Simulation summary

Calculations on CeNb2Sb4 [P21/m] with the learned potential PET-OMATPES, at its own relaxed structure and not DFT's yield an equilibrium volume predicted by a machine-learned interatomic potential of 25.58 Å^3/atom, an E_f (MLIP energies, MLIP-relaxed geometries) of -0.506 eV atom⁻¹ and an energy relative to competing phases from a machine-learning potential at its own optimized geometries of 139 meV atom⁻¹. With the learned potential PET-MAD, at its own relaxed structure and not DFT's, we obtain for BeSnN2 [P-4m2] an equilibrium volume predicted by a machine-learned interatomic potential of 11.16 Å^3/atom, an E_f (MLIP energies, MLIP-relaxed geometries) of -0.399 eV atom⁻¹ and an energy relative to competing phases from a machine-learning potential at its own optimized geometries of 113 meV atom⁻¹. Calculations on LaAl4Si3 [P21/c] with the learned potential PET-MAD, at its own relaxed structure and not DFT's yield an equilibrium volume predicted by a machine-learned interatomic potential of 20.16 Å^3/atom, an E_f (MLIP energies, MLIP-relaxed geometries) of -0.213 eV atom⁻¹ and an energy relative to competing phases from a machine-learning potential at its own optimized geometries of 80 meV atom⁻¹. Calculations on TiTaGe [Pnma] with the learned potential PET-MAD, at its own relaxed structure and not DFT's yield an equilibrium volume predicted by a machine-learned interatomic potential of 16.77 Å^3/atom, an E_f (MLIP energies, MLIP-relaxed geometries) of -0.536 eV atom⁻¹ and an energy relative to competing phases from a machine-learning potential at its own optimized geometries of 31 meV atom⁻¹. With the learned potential PET-MAD, at its own relaxed structure and not DFT's, we obtain for AlIrO3 [R-3] an equilibrium volume predicted by a machine-learned interatomic potential of 9.86 Å^3/atom, an E_f (MLIP energies, MLIP-relaxed geometries) of -1.777 eV atom⁻¹ and an energy relative to competing phases from a machine-learning potential at its own optimized geometries of 301 meV atom⁻¹. Calculations on W2N3 [P6322] with the learned potential PET-MAD, at its own relaxed structure and not DFT's yield an equilibrium volume predicted by a machine-learned interatomic potential of 10.84 Å^3/atom, an E_f (MLIP energies, MLIP-relaxed geometries) of -0.479 eV atom⁻¹ and an energy relative to competing phases from a machine-learning potential at its own optimized geometries of 9 meV atom⁻¹. Calculations on Nb2InSn2 [Cmce] with the learned potential PET-MAD, at its own relaxed structure and not DFT's yield an equilibrium volume predicted by a machine-learned interatomic potential of 20.78 Å^3/atom, an E_f (MLIP energies, MLIP-relaxed geometries) of 0.050 eV atom⁻¹ and an energy relative to competing phases from a machine-learning potential at its own optimized geometries of 204 meV atom⁻¹. Calculations on CuS [R-3m] with the learned potential PET-MAD, at its own relaxed structure and not DFT's yield an equilibrium volume predicted by a machine-learned interatomic potential of 17.27 Å^3/atom, an E_f (MLIP energies, MLIP-relaxed geometries) of -0.260 eV atom⁻¹ and an energy relative to competing phases from a machine-learning potential at its own optimized geometries of 23 meV atom⁻¹. Experiment gives CuS (P63/mmc) a volume of 17.04 Å³/atom (diffraction). Experiment gives CuS (hexagonal, P63/mmc) a formation enthalpy of -53 kJ/mol.